Calculated properties

When the (010) face of orthorhombic IrNiSi₂ (Pmn2₁) (10.5 Å thick) is calculated with optB88-vdW, the E_vac − EF is 5.2 eV.
We ran DFT-LDA on the (110) face of orthorhombic CuIn₄ (Ccce) (10.9 Å thick) and found that its E_vac − EF is 4.3 eV.
When the (010) face of orthorhombic TaNb₂C₃ (Immm) (6.7 Å thick) is calculated with WC, the E_vac − EF is 3.4 eV.
When the (110) surface of rock-salt MnO (Fm-3m) (4.7 Å film) is calculated with DFT (PBE) (remark: not the ground state), the E_vac − EF is 3.4 eV.
We ran DFT (PBE) on the (100) face of orthorhombic ordered W₀.₅Mo₀.₅Si₂ (Cmmm) (11.2 Å thick) and found that its E_vac − EF is 4.2 eV.
We ran DFT-LDA on the (100) face of tetragonal TiNiSi (P4/nmm) (5.4 Å thick) and found that its E_vac − EF is 4.1 eV.
When an atomically thin sheet of NbWS₂TeSe is calculated with r2SCAN meta-GGA, the E_vac − EF is 5.8 eV.
When a (101) film of WSi2 (about 9 Å thick, with Ge for the outermost Si) is calculated with DFT (PBEsol), the E_vac − EF is 4.9 eV.
We ran PBE+D3(BJ) on an atomically thin sheet of monoclinic NbMoSe₄ (Cm) (layer number N = 1) and found that its E_vac − EF is 5.4 eV.
We ran DFT (PBEsol) on the (100) face of monoclinic TiVGe₂Si₂ (C2) (8.3 Å thick) and found that its E_vac − EF is 4.3 eV.
When LaFeSi (P4/nmm) is measured, the work function is 3.2 eV (powder). When the (100) surface of LaFeSi (P4/nmm) (12.1 Å film) is calculated with revPBE (remark: doubtful), the E_vac − EF is 3.0 eV.
When a (001) film of NiSi (about 9 Å thick, with Ir for the outermost Ni) is calculated with r2SCAN meta-GGA, the E_vac − EF is 4.9 eV.